compound, space group, system, functional, remark, result, expt.
Ru₂Si, "P6̄2m, No. 189", -, DFT-r2SCAN, -, volume 13.1 Å³ per atom, -
ordered PbS₀.₂Se₀.₈, "I4/m, No. 87", -, PET-OMat-S (machine-learned potential), -, elastic constant C44 13.39 GPa; Poisson's ratio (Hill average) 0.282; longitudinal speed of sound in a polycrystal 3.122 km/s; transverse speed of sound in a polycrystal 1.720 km/s; elastic Debye temperature 184.9 K, -
wurtzite-stannite ZnCu₂GeSe₄, -, -0.8% (100) biaxial strain, r2SCANh, -, calculated smallest direct gap 0.864 eV, "unstrained ZnCu2GeSe4 (I-4): band gap 1.38 eV (powder, diffuse reflectance)"
Hf3V2C3N2, I4/mmm, -, SevenNet-0 (machine-learned potential), without LO-TO splitting, top optical phonon 711 cm⁻¹, -
Cu₄Pt₅Mo, "P4/mmm, No. 123", -, PET-OMat-S (machine-learned potential), -, volume 14.1 Å³ per atom, -
NaB₆C, "Amm2, No. 38", "(001) in-plane biaxial strain of +3%, no out-of-plane cell relaxation", DFT-PBEsol, -, "hole mass (harmonic mean over directions) 0.604 m_e; energy relative to the unstrained cell 19.73 meV/atom; mean in-plane stress, positive in tension 12.55 GPa", -
Na₂KCl₃, "P3̄m1, No. 164", -, PET-OMAD-S (machine-learned potential), -, energy of formation -1.87 eV per atom, -
antiperovskite Sc3InN, Pm-3m, +1% uniaxial strain along [001], DFT-PBEsol, -, reflectance at 589 nm 52.35 %; refractive index at 589 nm 4.193; extinction coefficient at 589 nm 2.869; refractive index at 193 nm 1.164; extinction coefficient at 193 nm 1.982, -
RhC₆N₆H₃, "P3̄1m, No. 162", -2.4% (0001) biaxial strain, DFT-HSE06, -, strain normal to the (0001) plane 2.783 %, -
MoTi₂S₂Se₄, "P3m1, No. 156", -, DFT (LDA), -, calculated band gap 0.00 eV, -
MoTi₇, "P4/mmm, No. 123", -, PET-OMAD-S (machine-learned potential), -, energy of formation 0.04 eV per atom, -
Ta₆Te, "C2/c, No. 15", -, HISS, -, density of states within about 0.4 eV of the Fermi level 0.417 states/eV per atom, -
AlFeSc₂C, "P4/mmm, No. 123", P = 3 GPa, DFT-HSE06, -, calculated band gap 0.00 eV, -
Ti₂HfS₆, "P3̄1m, No. 162", -, evGW0@r2SCAN, -, calculated smallest direct gap 1.954 eV, -
ZnCd₄STe₄, "Cm, No. 8", -, GLLB-SC, -, mean electron mass 0.09 electron masses, -
AlB₄N₅, "I4̄m2, No. 119", -, DFT-r2SCAN, -, mean electron mass 0.49 electron masses, -
Sn₃Co₂, "P4̄c2, No. 116", -, DFT (LDA), -, density of states within about 0.4 eV of the Fermi level 0.760 states/eV per atom, -
Ir₄LaCaAs₄, "P4/mmm, No. 123", +4.5% (001) biaxial strain, DFT-PBEsol, doubtful, density of states within about 0.2 eV of the Fermi level 0.761 states/eV per atom, -
RuMgO₄, "I4₁/amd, No. 141", -, PBEsol+DMFT, -, largest lasting moment of a d shell in the paramagnet 0.997 μB; largest instantaneous moment of a d shell 1.827 μB, -
Nb₃TaK₄N₈, "P4̄, No. 81", -, LAK, -, onset of strong absorption (10 per μm) 3.023 eV; reflectance at 589 nm 20.45 %; refractive index at 589 nm 2.651; extinction coefficient at 589 nm 0.000; refractive index at 193 nm 2.182; extinction coefficient at 193 nm 1.125, -
Mg3Y3ZnSi2, P-62m, -, DFT (LDA), -, energy of formation -0.57 eV per atom, -
AlZnCo₂Rh₂Ti₂, "Pmmm, No. 47", -, DFT-r2SCAN, -, density of states within about 0.4 eV of the Fermi level 0.573 states/eV per atom; energy relative to the P-4m2 order 5.106 meV/atom, -
CdP₂, "Pna2₁, No. 33", P = 4 GPa, GLLB-SC, -, mean electron mass 0.51 electron masses, -
alpha-SrSiO₃, -, under uniaxial strain of -1.2% in the [010] direction, DFT-PBEsol, -, "energy relative to the unstrained cell 0.619 meV/atom; uniaxial stress, positive in tension -0.966 GPa", -
Hg₂KF₅, "Immm, No. 71", -, rSCAN, -, calculated smallest direct gap 2.449 eV, -
HgCdMg₄Te₆, "P1, No. 1", -, MACE-MPA-0 (machine-learned potential), -, volume 35.4 Å³ per atom, -
V₂U, "P6/mmm, No. 191", -, MS-PBEl, -, volume 16.1 Å³ per atom, -
D019 Co₃W, "P6₃/mmc, No. 194", -2.4% (0001) biaxial strain, DFT-PBEsol, doubtful, energy relative to the unstrained cell 28.23 meV/atom, -
C₃H₁₂GaN, "R3m, No. 160", P = 4 GPa, rVV10, doubtful, mean electron mass 1.71 electron masses, -
ordered Pd₂Ge₀.₅Si₀.₅, "P4/mmm, No. 123", -, PET-OMat-S (machine-learned potential), -, shear modulus (Hill average) 40.62 GPa; Young's modulus (Hill average) 111.1 GPa; elastic constant C11 182.6 GPa; elastic constant C12 128.1 GPa; elastic constant C13 120.6 GPa; elastic constant C33 163.0 GPa, -
C6H14S5, C2, at 3 GPa, rVV10, -, volume 9.8 Å³ per atom, -
Cd₂ZnCo₂La₄, "Pm, No. 6", +1.5% (001) biaxial strain, MACE-MPA-0 (machine-learned potential), -, "energy relative to the unstrained cell 2.587 meV/atom; mean in-plane stress, positive in tension 1.066 GPa", -